Computed values

With r²SCAN, we obtain for LiMgH3 (R3c) (+0.75% shear strain between [11-20] and [1-100]) (remark: without LO-TO splitting) a maximum zone-center phonon frequency (no LO-TO splitting) of 1430 1/cm. Calculations on orthorhombic ScNi$_{2}$Zn (#71) with PBEsol+DMFT yield a largest lasting magnetic moment of any d shell in the paramagnetic regime of 0.084 Bohr magnetons, a maximum instantaneous local moment of a d shell of 0.974 Bohr magnetons and a quasiparticle mass renormalization of 1.216. Calculations on orthorhombic SrBiAgSe$_{3}$ (#63) with GGA-PBEsol yield a bulk modulus K of 49 GPa. With DFT-LDA, we obtain for cubic TiFeCoSi (#216) ((001) plane strained biaxially by +0.75%) (remark: doubtful: the smearing may have much effect on the result) a degree of spin polarisation around E$_{F}$ of 57.91 % and a maximum local spin moment of 0.531 Bohr magnetons. With GGA-PBEsol, we obtain for gamma′-Ni3Al (Pm-3m) (+1.6% biaxial strain in the (001) plane, other dimensions held) (remark: without LO-TO splitting) a maximum zone-center phonon frequency (no LO-TO splitting) of 324 1/cm. Calculations on orthorhombic silicon carbide (#65) (external pressure of 9 GPa) with HSE06+D3(BJ) yield a mean atomic volume of 13.3 Å³/atom. In experiments on SiC (24-layer polytype, R3m) at ambient pressure, the volume is 10.37 Å³/atom (diffraction). Calculations on tetragonal Cs$_{2}$MoBr$_{5}$ (#123) with r²SCAN (remark: not the ground state) yield a total magnetic moment per atom of 0.38 μ_B/atom. With optB88-vdW, we obtain for tetragonal Rh$_{2}$PtAl$_{3}$ (#123) a mean atomic volume of 14.2 Å³/atom. Calculations on tetragonal ScGeSb (#129) with GGA-PBEsol yield a ΔE$_{f}$ of -0.58 eV atom⁻¹. Calculations on Ir2CuAl (P4/mmm) with HSE yield a computed VBM–CBM gap of 0.00 eV. Calculations on CaB2HfO6 (R-3c) (-1.2% biaxial strain in the (0001) plane) with rev-vdW-DF2 yield a computed minimum direct band gap of 5.094 eV. With WC, we obtain for cubic BaSrAlNbO$_{6}$ (#216) (remark: doubtful: it includes the strain energy of another functional's geometry) an E$_{mix}$ (ref. Sr$_{2}$AlNbO$_{6}$ and Ba$_{2}$AlNbO$_{6}$, both Fm$\bar{3}$m) of 7.05 meV per atom. Calculations on orthorhombic HfSi$_{2}$GeO$_{8}$ (#35) with PET-OMAD-S (machine-learned potential) yield a mean atomic volume of 9.3 Å³/atom. Calculations on K2C4N4IBr (C2/m) with PET-OMAD-S (machine-learned potential) yield a mean atomic volume of 25.2 Å³/atom. With AFQMC, we obtain for zincblende cadmium sulphide (#216) a mean atomic volume of 24.9 Å³/atom. In experiments on CdS (F-43m), the volume is 24.81 Å³/atom (diffraction). With vdW-DF2, we obtain for ScAgGaSn (Pmmm) (remark: without LO-TO splitting) a maximum zone-center phonon frequency (no LO-TO splitting) of 187 1/cm. With mBJ, we obtain for K2HgPbO4 (P2/m) a computed VBM–CBM gap of 1.48 eV. Calculations on hexagonal TiWS$_{2}$Te$_{2}$ (#187) (+2% uniaxial strain parallel to [11$\bar{2}$0]) with r²SCAN yield a maximum local spin moment of 0.102 Bohr magnetons. Calculations on Nb2VMo (F-43m) with PET-OMAD-S (machine-learned potential) yield a ΔE$_{f}$ of -0.02 eV atom⁻¹. Calculations on tetragonal PtPd$_{2}$Li (#123) with GGA-PBEsol yield a Debye temperature from elastic wave velocities of 318.7 K. With BEEF-vdW, we obtain for hexagonal nickel germanide (#194) (lattice fixed to that of NiSn) a DOS within ~0.2 eV of E$_{F}$ of 0.678 states/eV per atom, a Fermi velocity averaged over the Fermi surface of 5.628 10⁵ m/s and a maximum local spin moment of 0.000 Bohr magnetons. With r²SCAN, we obtain for hexagonal KCuSe (#194) a mean atomic volume of 24.1 Å³/atom. Experimentally, KCuSe (P63/mmc) has a volume of 24.06 Å³/atom (diffraction). Calculations on rhombohedral Cs$_{4}$LiI$_{5}$ (#166) with GGA-PBEsol yield a harmonic average of the effective mass of holes over crystal directions of 5.730 mₑ. With rVV10, we obtain for orthorhombic WOF$_{3}$ (#63) ((100) plane strained biaxially by +2.4%) (remark: without LO-TO splitting) a maximum zone-center phonon frequency (no LO-TO splitting) of 733 1/cm.